Calculated properties

1. HgYAuGa (F-43m), on the lattice of MgYAuGa: DFT (PBEsol) computed energy gap 0.00 eV
2. orthorhombic ordered Cs0.6Li0.4Br (Imm2, orthorhombic): hybrid DFT (HSE06) computed energy gap 5.35 eV
3. monoclinic Br2S2Zr (C2/m, monoclinic), ε_biax = +1% in the (001) plane: PBE0-1/3 computed energy gap 3.69 eV
4. Ta2Nb2Mn (Fmmm): AM05 computed energy gap 0.00 eV
5. trigonal CdSe2Sn2Te (P3m1, trigonal), ε_biax = +3% in the (0001) plane: hybrid DFT (HSE06) computed energy gap 0.43 eV
6. monoclinic I6MgPb2 (C2/m, monoclinic): HSE06+D3(BJ) computed energy gap 3.07 eV
7. orthorhombic Ca3Cl3P (Cmmm, orthorhombic): hybrid DFT (HSE06) computed energy gap 2.80 eV
8. tetragonal ordered ZrVSi0.25Ge0.75 (I4mm, tetragonal): r²SCAN+SOC computed energy gap 0.00 eV
9. tetragonal AuH5Rb2 (I4mm, tetragonal), +3.6% biaxial strain parallel to (001), zero out-of-plane strain: GW (G₀W₀@r²SCAN) computed energy gap 3.84 eV
10. tetragonal C2NZr3 (I4/mmm, tetragonal): HISS computed energy gap 0.00 eV
11. hexagonal CSi (P-6m2, hexagonal): r²SCAN0 computed energy gap 3.48 eV [lab value: CSi (4H, P63mc): band gap 3.23 eV (approximate)]
12. monoclinic F3W (C2/m, monoclinic), ε_biax = +0.8% in the (001) plane: HISS computed energy gap 1.30 eV
13. PbGe5 (P63mc): DFT (r2SCAN) computed energy gap 0.00 eV
14. trigonal HfSn2Te6 (P-3m1, trigonal), ε_biax = -1% in the (0001) plane: DFT-LDA computed energy gap 0.00 eV
15. MgNb2O6 (Amm2), on the lattice of MgV2O6: hybrid DFT (HSE06) computed energy gap 4.79 eV [lab value: unstrained MgNb2O6 (Pbcn): optical gap 4.2 eV (single crystal, 15 K, optical absorption edge)]
16. orthorhombic CuLaPtY (Amm2, orthorhombic): DFT (r2SCAN) computed energy gap 0.00 eV
17. tetragonal AgIn2LiSe4 (I-4, tetragonal): DD-r²SCANH computed energy gap 2.14 eV
18. hexagonal GaHfPt2 (P6_3/mmc, hexagonal), ε_biax = +1.5% in the (11-20) plane: HISS computed energy gap 0.00 eV
19. half-Heusler LuNiSb (F-43m), at 12 GPa: vdW-DF computed energy gap 0.31 eV
20. monoclinic AsB5Bi2P2 (C2, monoclinic): PBE0 computed energy gap 2.19 eV
21. tetragonal NbNiSi (P4/nmm, tetragonal): HISS+SOC computed energy gap 0.00 eV
22. AlSiCN (P3m1): rSCAN computed energy gap 3.91 eV
23. orthorhombic CoSiTa (Cmcm, orthorhombic): r²SCAN+rVV10 computed energy gap 0.00 eV
24. Sr4SbCl5 (Immm): r²SCANh computed energy gap 2.15 eV